First-principles data

DFT-r2SCAN gives tetragonal Pb3InAg4Ba2 (P-4m2, tetragonal) a density of 8.501 g/cm³, a mean distance to the nearest neighbour of 3.030 Å, a lattice constant a of 4.904 Å, a lattice constant c of 11.72 Å and a mean distance from the Pb site to its first shell of neighbours of 2.872 Å. DFT-PBEsol predicts that HfZrMg4 (Immm) has a volume of 21.4 Å³/atom. PET-OMat-S+D3(BJ) (machine-learned potential) predicts that monoclinic C8H6Se2 (P2_1/c, monoclinic) (pressure: 1.5 GPa) (remark: without LO-TO splitting) has a top optical phonon of 3180 cm-1. rVV10 predicts that AlB2-type chromium diboride ([0001] axis strained by +1%, remaining dimensions unchanged) has a calculated band gap of 0.00 eV. Experimentally, unstrained CrB2 (P6/mmm) has a band gap of 0 eV (a metal, no gap). DFT-r2SCAN gives orthorhombic lithium tetraselenophosphate (Pmn2_1, orthorhombic) ((010)-plane biaxial strain: -2.4%, cell clamped out of plane) a mean in-plane stress, positive in tension of -1.664 GPa. GW (G0W0@r2SCAN) gives orthorhombic TiCa2Se4 (Cmmm, orthorhombic) an onset of strong absorption (10 per μm) of 2.153 eV, a reflectance at 589 nm of 26.61 %, a refractive index at 589 nm of 3.066, an extinction coefficient at 589 nm of 0.423, a refractive index at 193 nm of 2.238 and an extinction coefficient at 193 nm of 1.223. DFT-r2SCAN gives monoclinic LiAu6Fe2 (C2/m, monoclinic) (at the lattice parameters of Fe2Au6Cu) a net moment of 0.78 μB/atom. AM05 predicts that rhombohedral BiAu3Na2RbP (R3m, rhombohedral) (remark: doubtful) has a mean electron mass of 0.24 m_e. r2SCAN+D3(BJ) predicts that monoclinic C8H6S2 (P2_1/c, monoclinic) (uniaxial [001] strain of +0.75%) (remark: doubtful) has a hole mass (harmonic mean over directions) of 3.969 m_e. vdW-DF-cx predicts that tetragonal potassium hexafluoroaluminate (I4/mmm, tetragonal) has an energy of formation of -3.38 eV/atom. Experiment gives K3AlF6 (I41/a) a formation enthalpy of -3330 kJ/mol, or -3.45 eV/atom (298 K, thermochemical tables). DFT-r2SCAN predicts that PdIrSi2 (P4mm) has a volume of 14.0 Å³/atom. DFT-HSE06 predicts that tetragonal InZn2Y2 (P4/mbm, tetragonal) (remark: doubtful: it includes the strain energy of another functional's geometry) has an energy of formation of -0.51 eV/atom. SevenNet-l3i5 (machine-learned potential) predicts that tetragonal CoFe6Mn (P4/mmm, tetragonal) (uniaxial [001] strain of +1.5%) has an energy relative to the unstrained cell of 0.243 meV/atom and a uniaxial stress, positive in tension of 0.422 GPa. r2SCAN-L predicts that tetragonal Ni2Ir2GeSi (P4mm, tetragonal) has a volume of 12.9 Å³/atom. HSEsol predicts that tetragonal SnNi5Mg (P4/mmm, tetragonal) has a density of states within about 0.2 eV of the Fermi level of 0.533 states/eV per atom. DFT-PBEsol gives tetragonal TiAlLiSe4 (I-4, tetragonal) a transverse speed of sound in a polycrystal of 1.636 km/s and an elastic Debye temperature of 185.6 K. DFT-r2SCAN gives orthorhombic CoIr5 (Cmmm, orthorhombic) a density of states within about 0.2 eV of the Fermi level of 1.012 states/eV per atom. v2-sregTM gives trigonal Mn3PdPt2 (P3m1, trigonal) (spin-paired calculation) a density of states within about 0.4 eV of the Fermi level of 1.419 states/eV per atom. DFT-HSE06 predicts that monoclinic TiZrK2O6 (Cm, monoclinic) (uniaxial [100] strain of +0.8%) has a lattice constant a of 10.73 Å, a lattice constant b of 4.071 Å, a lattice constant c of 7.061 Å, a density of 3.874 g/cm³, a mean distance to the nearest neighbour of 1.963 Å and a shortest distance from O to its first shell of neighbours of 1.438 Å. PET-MAD-S 1.6 (machine-learned potential) gives monoclinic Ga8LaSr (C2/m, monoclinic) (ε_biax = +0.5% in the (001) plane) a volume of 20.5 Å³/atom. OFR2 predicts that tetragonal Ru2ScSb2 (I4/mmm, tetragonal) has an energy of formation of -0.19 eV/atom. DFT (LDA) gives Zr2VNi3 (R-3m) a density of states within about 0.2 eV of the Fermi level of 1.275 states/eV per atom. DFT-PBEsol gives HfTiO4 (P4/nmm) a mean electron mass of 1.11 m_e. DFT-HSE06 gives cubic SnCr3 (Pm-3n, cubic) a volume of 13.2 Å³/atom.